Calculated properties

According to r2SCAN, Mg$_{7}$PTe$_{8}$ in Fmm2 (close pair) has an interaction energy of the pair (negative for attraction) of -0.965 eV. At the r2SCAN level, a neutral missing Ge atom (VGe) (site 6 of 6) in SnSi$_{6}$CGe$_{6}$ in P1 (28-atom cell, from the pure elements) shows a defect formation energy of 1.62 eV. At the SCAN level, KRbAg2O4 in Amm2 shows an energy of formation of -0.85 eV per atom. At the r2SCAN level, GaSi$_{3}$C$_{3}$N in Pm shows a shear modulus (Hill average) of 176.6 GPa, a Young's modulus (Hill average) of 418.3 GPa, a Poisson's ratio (Hill average) of 0.184, a Vickers hardness (empirical estimate) of 26.66 GPa, a longitudinal speed of sound in a polycrystal of 10.64 km/s and a transverse speed of sound in a polycrystal of 6.622 km/s. According to r2SCAN, the (010) face of HfZr$_{2}$MoC$_{4}$ in C2/m (8.1 Å film) has a work function of 3.33 eV. According to optB88-vdW, Sn at the Ga position (SnGa) in Hf$_{2}$GaC in R3m (1 in 7) (remark: doubtful: it includes the strain energy of another functional's geometry) has a substitution energy of 0.09 eV. In experiments on Mo2Ga2C (P63/mmc), the bulk modulus is 139 GPa (synchrotron X-ray diffraction in a diamond anvil cell). At the PBEsol level, Mo$_{2}$Ga$_{2}$C in P6$_{3}$/mmc shows a bulk modulus of 169 GPa. At the PBEsol level, ordered Zn$_{0.375}$Cd$_{0.125}$Hg$_{0.5}$Te in Cm shows an energy of mixing from CdHgTe2 and ZnHgTe2 in the P3m1 structure of 1.388 meV/atom.